Computed values

With PET-MAD-S 1.6 (machine-learned potential), we obtain for a Vac_Pt[0] center (site 3 of 3) in intermetallic Pt5AgZn6 (Cmmm, orthorhombic) (36 atoms per supercell, pure elements as reference) a formation energy of 1.42 eV.
With GGA-PBEsol, we obtain for the (100) surface of Zr6C2N (P42/mnm) (10.8 Å film) a work function of 3.01 eV.
Calculations on intermetallic Mg3Au2In (P4/mmm, tetragonal) with v2-sregTM yield a density of states within about 0.2 eV of the Fermi level of 0.338 states/eV per atom.
Experimentally, bulk MgTe (F-43m) has a band gap of 3.5 eV (quoted in the Experimental column of Table 1). Calculations on a 2D sheet of magnesium telluride (MgTe) (R-3m, rhombohedral) (2L) with HSEsol yield a calculated smallest direct gap of 3.541 eV.
With GGA-PBEsol, we obtain for the (10-10) surface of cesium strontium manganese bromide (Cs2SrMnBr6) (P-3m1, trigonal) (13.3 Å thin film) an electron affinity of 2.90 eV.
Calculations on a neutral Ga-on-Ca antisite in Ca2PtZn3Ga4 (P-4m2) (30-atom cell) with GGA-PBEsol yield a density of states within about 0.4 eV of the Fermi level of 0.410 states/eV per atom.
With HSE06+BSE, we obtain for zinc tantalum vanadium oxide (ZnTaVO6) (Cm, monoclinic) a binding energy of the lowest direct exciton of 0.951 eV, an energy of the lowest bright exciton of 3.237 eV and a refractive index at 589 nm with excitons of 2.311.
With HSE03, we obtain for a Zr_Ag center in AgBC4N4 (P-43m, cubic) (1-in-4 replacement) a calculated widest gap near the Fermi level of 3.452 eV, a net spin moment of the cell of 1 μB and a largest spin moment on one atom of 0.505 μB.
With optPBE-vdW, we obtain for a Vac_Cl[0] center in NaSnF2Cl (P21/m, monoclinic) (30 atoms per supercell, pure elements as reference) (remark: doubtful: it includes the strain energy of another functional's geometry) a formation energy of 3.70 eV.
Calculations on intermetallic Pt3CuAl2 (P4/mmm, tetragonal) with r²SCAN yield a lattice constant a of 2.841 Å and a lattice constant c of 10.41 Å.
Calculations on intermetallic MgNi4Ga3 (R-3m, rhombohedral) with GGA-PBEsol yield a formation energy of -0.40 eV/atom.
With LDA, we obtain for the (11-20) surface of ordered AlP0.4As0.4Sb0.2 (R3m, rhombohedral) (8.0 Å thin film) an electron affinity of 4.36 eV.
Calculations on the (100) surface of zirconium titanium ruthenium nitride (Zr2TiRuN4) (P21/m, monoclinic) (10.2 Å thin film) with r²SCAN yield a mean distance to the nearest neighbour of 2.070 Å, a distance between the film's outermost nuclei of 9.948 Å and a shortest distance between two atoms of 1.914 Å.
Calculations on Sb substituting for Zr in monoclinic ZrO2 (P21/c) (1 in 16) with r²SCAN yield a net spin moment of the cell of 1 μB and a largest spin moment on one atom of 0.190 μB.
Calculations on the (100) surface of MgCu2GeSe4 (I-42m, tetragonal) (11.4 Å thin film) with BEEF-vdW (remark: doubtful: it includes the strain energy of another functional's geometry) yield a surface energy of 0.71 J/m2.
Measurements on In3Se4 (phase not stated) find an optical gap of 0.55 eV (approximate, self-doped n-type). Calculations on a 2D sheet of indium selenide (In3Se4) (R-3m, rhombohedral) (2L) with r2SCAN-L yield a calculated band gap of 0.00 eV.
With r2SCAN+D3(BJ), we obtain for the (001) surface of Ag2SeO4 (Fddd, orthorhombic) (12.5 Å thin film) a surface energy of 0.50 J/m2.
When ZnSiP2 (I-42d) is measured, the electron mass is 0.11 m_e (300 K, Hall effect). With PBEsol+D3(BJ), we obtain for ZnSiP2 (C2, monoclinic) an electron effective mass of 0.35 m_e.
Calculations on intermetallic Ca8CuNi3 (Pm, monoclinic) with GGA-PBEsol yield a volume of 28.0 Å³/atom.
Calculations on Ba substituting for Sr (14-fold site) in Sr5Al6 (P-6m2) (1 in 20) with r²SCAN yield a lattice constant a of 5.872 Å, a lattice constant c of 10.76 Å, a mean distance from the doped site to its 14 nearest neighbours of 3.574 Å and a change in volume per atom of 0.669 %.
With GGA-PBEsol, we obtain for yttrium nickel germanide (Y2NiGe3) (P6/mmm, hexagonal) a volume of 19.1 Å³/atom.
With r2SCAN+rVV10, we obtain for CsTiTe2 (C2/c) a volume of 40.7 Å³/atom.
With PET-OMat-S (machine-learned potential), we obtain for the (11-20) surface of strontium nickel copper silicide (SrNiCuSi) (P-6m2, hexagonal) (8.1 Å thin film) a surface energy of 1.04 J/m2.
Calculations on a neutral Ga vacancy in IrPdCuGa (F-43m) (32-atom cell) with HSE06 yield a density of states within about 0.4 eV of the Fermi level of 0.396 states/eV per atom.